hexagonal Ba3BAsO3 (P63/mmc) by optB88-vdW → calculated energy band gap 1.66 eV
A15 Nb3Sn by revPBE → calculated energy band gap 0.00 eV [experimental value: band gap = 0 eV (A15, a metal, no gap)]
tetragonal Zr3Si2 (P4/mbm), on the lattice of La3Si2 by PBE → calculated energy band gap 0.00 eV
trigonal ZrSe2 (P-3m1) by LDA → incompressibility 47 GPa
orthorhombic InAl5P6 (Pmm2) by optB88-vdW → direction-averaged hole mass mh (harmonic mean) 0.463 m0
WMo5N6 (C2/m), +3% uniaxial strain along [001] by r2SCAN → cell volume per atom 10.2 Å³/atom
LaTaO4 (P-4m2) by LDA → calculated energy band gap 1.89 eV
tetragonal HfSnC2O8 (I-4m2), at 1.5 GPa by PBEsol → direction-averaged hole mass mh (harmonic mean) 2.063 m0
trigonal SrCu2As2 (P-3m1) by r2SCAN → cell parameter a 4.055 Å, c-axis lattice parameter 7.243 Å, mass density 5.871 g/cm³, average nearest-neighbor distance ⟨dNN⟩ 2.536 Å, minimum first-shell distance around Cu 2.390 Å, longest Cu–neighbour distance in the first coordination sphere 2.450 Å
fluorite-type MgF2 (Fm-3m) by RPBE → incompressibility 95 GPa [experimental value: MgF2 (P42/mnm): bulk modulus = 101.9 GPa (adiabatic)]
TaMoS4, sheet, +3% biaxial strain in its plane by r2SCAN → workfunction 6.17 eV
cubic Cu2S (Pn-3m), +3% biaxial strain in the (001) plane by WC → calculated lowest direct band-gap energy E_dir 0.980 eV [experimental value: Cu2S (monoclinic low chalcocite, P21/c): smallest direct gap = 1.28 eV (nanostructure, film, UV-visible reflectance)]
dolomite CaMgC2O6 (R-3), -3.6% biaxial strain in the (0001) plane by GW (G0W0 from PBE) → calculated energy band gap 8.24 eV
trigonal ordered In0.5Ga0.5S0.25Se0.75 (P3m1), -2% biaxial strain in the (0001) plane by PBE+D3(BJ) (remark: without LO-TO splitting) → highest optical phonon frequency at Γ 306 cm⁻¹
monoclinic ordered Hg0.25Zn0.75Te (Cm) by LDA → calculated energy band gap 0.51 eV
hexagonal ordered In0.5Ga0.5S (P-6m2) by PBE+D3 → heat of formation -0.69 eV/atom